SnPt2SeS2 (C2/m) by vdW-DF2 => near-Fermi-level density of states (DOS, window half-width ≈ 0.4 eV) 0.202 states/eV per atom
Mn4Co8ZnIn3 (Pm-3m), -1% (110) biaxial strain by GGA-PBEsol => near-Fermi-level density of states (DOS, window half-width ≈ 0.4 eV) 0.989 states/eV per atom, near-EF spin polarization 27.71 %, largest local spin magnetic moment μ_spin 3.141 μB, total energy per atom referenced to zero strain 2.773 meV atom⁻¹, ⟨σ∥⟩ (tension positive) -3.791 GPa
LaCoNb2O7Br (P4/mmm), +1.5% biaxial strain in the (001) plane, other dimensions held by TASK => near-Fermi-level density of states (DOS, window half-width ≈ 0.4 eV) 0.241 states/eV per atom, near-EF spin polarization -97.21 %, largest local spin magnetic moment μ_spin 2.702 μB
LaMoAl4 (Pmma) by r²SCAN => near-Fermi-level density of states (DOS, window half-width ≈ 0.4 eV) 0.483 states/eV per atom
Mo2W2PdPt7 (Pmm2), -0.75% (001) biaxial strain by r²SCAN => near-Fermi-level density of states (DOS, window half-width ≈ 0.4 eV) 0.533 states/eV per atom, total energy per atom referenced to zero strain 3.250 meV atom⁻¹, ⟨σ∥⟩ (tension positive) -4.569 GPa
Mo15Co (Pm-3m), ε_[111] = +1.5%, uniaxial by DFT-LDA => near-Fermi-level density of states (DOS, window half-width ≈ 0.4 eV) 0.830 states/eV per atom, near-EF spin polarization -3.34 %, largest local spin magnetic moment μ_spin 1.058 μB
PdNi6In3Sn2 (P-3m1) by r²SCAN => near-Fermi-level density of states (DOS, window half-width ≈ 0.4 eV) 0.509 states/eV per atom
NaVO2 (P2/c) by r²SCAN => near-Fermi-level density of states (DOS, window half-width ≈ 0.4 eV) 0.482 states/eV per atom, largest local spin magnetic moment μ_spin 1.655 μB [experimental value: NaVO2 (C2/m): ordered moment 0.98 μB (powder, for V)]
Cr3MnSe8 (R-3m) by r2SCAN-L => near-Fermi-level density of states (DOS, window half-width ≈ 0.4 eV) 0.489 states/eV per atom, near-EF spin polarization 62.10 %, largest local spin magnetic moment μ_spin 3.099 μB
MoV3S4Se4 (P3m1) by r2SCAN+rVV10 => near-Fermi-level density of states (DOS, window half-width ≈ 0.4 eV) 0.585 states/eV per atom, near-EF spin polarization 52.79 %, largest local spin magnetic moment μ_spin 1.262 μB
Ir2PtMn (Pmmm), on the lattice of Co2PtMn by r²SCAN => near-Fermi-level density of states (DOS, window half-width ≈ 0.4 eV) 1.038 states/eV per atom
V5Ge3 (P63/mcm), +3% (0001) biaxial strain by GGA-PBEsol => near-Fermi-level density of states (DOS, window half-width ≈ 0.4 eV) 1.009 states/eV per atom, near-EF spin polarization 3.64 %, largest local spin magnetic moment μ_spin 0.425 μB, total energy per atom referenced to zero strain 31.22 meV atom⁻¹, ⟨σ∥⟩ (tension positive) 11.27 GPa
β-BiFeO3, external pressure of 2 GPa by GGA-PBEsol (remark: not the ground state) => near-Fermi-level density of states (DOS, window half-width ≈ 0.4 eV) 0.647 states/eV per atom, near-EF spin polarization -58.18 %, largest local spin magnetic moment μ_spin 2.660 μB [experimental value: BiFeO3 (rhombohedrally distorted perovskite, R3c) at ambient pressure: ordered moment 4.11 μB (single crystal, for Fe)]
FeCo3Pd (P-1), ε_[010] = +0.5%, uniaxial by GGA-PBEsol => near-Fermi-level density of states (DOS, window half-width ≈ 0.4 eV) 1.055 states/eV per atom, near-EF spin polarization -56.82 %, largest local spin magnetic moment μ_spin 2.696 μB, total energy per atom referenced to zero strain 0.207 meV atom⁻¹, uniaxial tensile stress (negative in compression) 1.135 GPa
Sc3WN4 (P2/c) by DFT-LDA => near-Fermi-level density of states (DOS, window half-width ≈ 0.4 eV) 0.190 states/eV per atom
AgGaTe2 (R3m) by GGA-PBEsol => near-Fermi-level density of states (DOS, window half-width ≈ 0.4 eV) 0.260 states/eV per atom, total-energy difference E − E(ordered P-4m2) 56.31 meV atom⁻¹
Ga8N4As3Sb (P3m1) by r²SCAN => near-Fermi-level density of states (DOS, window half-width ≈ 0.4 eV) 0.142 states/eV per atom
Co3NiIn12 (Amm2), external pressure of 6 GPa by AM05 => near-Fermi-level density of states (DOS, window half-width ≈ 0.4 eV) 0.410 states/eV per atom
Au8Ag2InGa (P2/m) by r²SCAN => near-Fermi-level density of states (DOS, window half-width ≈ 0.4 eV) 0.281 states/eV per atom
MnAu5 (Pmmn), ↑↓↑↓ spin stacking of (010) planes by GGA-PBEsol => near-Fermi-level density of states (DOS, window half-width ≈ 0.4 eV) 0.370 states/eV per atom, largest local spin magnetic moment μ_spin 3.985 μB, energy difference ΔE with respect to the ferromagnetically initialised state 12.17 meV per Mn atom
Nb2Sn3SSe9 (P3m1) by r2SCAN+rVV10 => near-Fermi-level density of states (DOS, window half-width ≈ 0.4 eV) 0.282 states/eV per atom
Ag8InSn2 (C2/m) by DFT-LDA => near-Fermi-level density of states (DOS, window half-width ≈ 0.4 eV) 0.289 states/eV per atom
CoZr4N5 (I4/m), spins ferromagnetic by r²SCAN => near-Fermi-level density of states (DOS, window half-width ≈ 0.4 eV) 0.253 states/eV per atom, near-EF spin polarization -8.30 %, largest local spin magnetic moment μ_spin 2.128 μB
Sc3TiN2 (P63/mmc), external pressure of 6 GPa by GGA-PBEsol => near-Fermi-level density of states (DOS, window half-width ≈ 0.4 eV) 0.704 states/eV per atom
UNi2Ge2 (I4/mmm) by mBEEF => near-Fermi-level density of states (DOS, window half-width ≈ 0.4 eV) 0.809 states/eV per atom, largest local spin magnetic moment μ_spin 2.300 μB
Ta3Nb4Co6 (R-3m), -1.5% biaxial strain in the (0001) plane by r²SCAN => near-Fermi-level density of states (DOS, window half-width ≈ 0.4 eV) 0.986 states/eV per atom, total energy per atom referenced to zero strain 8.873 meV atom⁻¹, ⟨σ∥⟩ (tension positive) -6.497 GPa
LuFeSi (Pnma) by DFT-LDA => near-Fermi-level density of states (DOS, window half-width ≈ 0.4 eV) 1.010 states/eV per atom
Sc2Ni2Ge3 (Cmcm) by BLYP => near-Fermi-level density of states (DOS, window half-width ≈ 0.4 eV) 0.469 states/eV per atom
Ti3NbSi2 (Cmcm) by BEEF-vdW => near-Fermi-level density of states (DOS, window half-width ≈ 0.4 eV) 0.626 states/eV per atom
Ti4CoSe8 (C2/m) by AM05 => near-Fermi-level density of states (DOS, window half-width ≈ 0.4 eV) 0.619 states/eV per atom, near-EF spin polarization -25.49 %, largest local spin magnetic moment μ_spin 1.456 μB
GaBN2 (P-6m2) by DFT-LDA => near-Fermi-level density of states (DOS, window half-width ≈ 0.4 eV) 0.064 states/eV per atom
RuGaC (P21/m) by BLYP => near-Fermi-level density of states (DOS, window half-width ≈ 0.4 eV) 0.453 states/eV per atom